DFT results

| compound | symmetry | system | theory | remark | result | measured |
|---|---|---|---|---|---|---|
| Ti4Si3Ge | P2/m | -0.75% uniaxial strain along [100] | GGA-PBE | - | lattice constant a 4.332 Å; lattice constant b 3.661 Å; lattice constant c 7.607 Å; density 4.807 g/cm³; mean distance to the nearest neighbour 2.626 Å; shortest distance from Si to its first shell of neighbours 2.602 Å | - |
| GeTe | F-43m | - | r²SCAN | - | formation energy 0.28 eV/atom | GeTe (R3m): formation enthalpy -32.64 kJ/mol (298 K) |
| Fe₆MnNi | P4/mmm, no. 123 | - | GGA-PBE | - | net magnetic moment 2.10 μB/atom | - |
| ZnTe (zinc telluride) | F4̄3m, no. 216 | under biaxial strain of +2.4% in the (001) plane | LDA | doubtful | mean in-plane stress, positive in tension 1.446 GPa | - |
| Mg2SnGeO6 | R3 | +6.75% shear strain between [1-100] and [0001] | HSE06@PBE | - | computed smallest direct gap 5.248 eV | - |
| BCdNaO₃ | C2/c, no. 15 | - | SevenNet-l3i5+D3(BJ) (machine-learned potential) | - | volume 11.9 Å³/atom | - |
| Pb6SSe2Te3 | C2/m | - | PET-OMAD-S (machine-learned potential) | without LO-TO splitting | highest zone-center phonon frequency 151 cm-1 | - |
| MnO₆Pb₂Ti | P4/mmm, no. 123 | - | revPBE | - | density of states within about 0.2 eV of the Fermi level 0.145 states/eV per atom; spin polarisation near the Fermi level 93.17 %; largest spin moment on one atom 2.731 μB | - |
| ordered GaTe₀.₅Se₀.₅ | P6₃mc, no. 186 | under biaxial strain of -1.5% in the (0001) plane | PBE0@PBE | - | computed band gap 1.75 eV | GaTe0.5Se0.5 (alloy, monoclinic, C2/m): band gap 1.8 eV (nanostructure, photoluminescence) |
| B2 CuPd | Pm-3m | - | SCAN | - | Poisson's ratio (Hill average) 0.364 | - |
| ordered Sn₀.₂Si₀.₈C | R3m, no. 160 | - | GGA-PBEsol | - | hole mass (harmonic mean over directions) 0.608 m_e | - |
| AlAs₂Ga₂P | I4̄m2, no. 119 | - | PBEsol+D3(BJ) | doubtful | mean electron effective mass 0.36 m_e | - |
| InGa4As5 | Imm2 | -1% biaxial strain in the (001) plane | GGA-PBE | - | longest distance from In to its first shell of neighbours 2.651 Å; strain normal to the (001) plane 0.876 % | - |
| CoGeNiSi | Pmm2, no. 25 | under biaxial strain of -3% in the (100) plane | r²SCAN | - | mean Fermi velocity 3.272 10⁵ m/s; energy relative to the unstrained cell 10.78 meV/atom; mean in-plane stress, positive in tension -5.077 GPa | - |
| AlCInO | P6₃mc, no. 186 | - | GGA-PBEsol | - | lattice constant a 3.291 Å; lattice constant c 10.49 Å; density 5.731 g/cm³; mean distance to the nearest neighbour 1.978 Å | - |
| MgHgSeTe | Pmm2 | on the lattice of CdHgSeTe | GGA-PBE | - | mean distance to the nearest neighbour 2.738 Å; mean distance from the Mg site to its 4 nearest neighbours 2.750 Å | - |
| AlGa₂PSb₂ | P3m1, no. 156 | under biaxial strain of +0.75% in the (0001) plane | r²SCAN | - | volume 26.5 Å³/atom | - |
| Rb3CsCl3I | Pm-3m | -1% uniaxial strain along [110] | GGA-PBE | - | mean electron effective mass 0.41 m_e | - |
| Li₂NbO₆Ta | P4/m, no. 83 | - | GGA-PBE | - | mean electron effective mass 0.46 m_e | - |
| ordered InCl₀.₂₅I₀.₇₅ | P3m1, no. 156 | - | PBEsol+D3(BJ) | - | computed band gap 0.19 eV | - |
| ordered Zr₀.₅Hf₀.₅N | P6̄m2, no. 187 | - | revPBE | doubtful | mean Fermi velocity 4.769 10⁵ m/s | - |
| face-centered cubic platinum | - | - | GGA-PBE | doubtful | density of states within about 0.2 eV of the Fermi level 1.865 states/eV per atom | - |
| MnP-type iron monophosphide | - | - | GGA-PBE | - | largest spin moment on one atom 0.603 μB | ordered moment 0.37 μB (MnP-type orthorhombic, helimagnetic, for Fe, neutron diffraction) |
| C₅Hf₄W | R3̄m, no. 166 | +0.8% uniaxial strain parallel to [0001] | LDA (VWN) | - | density of states within about 0.2 eV of the Fermi level 0.208 states/eV per atom | - |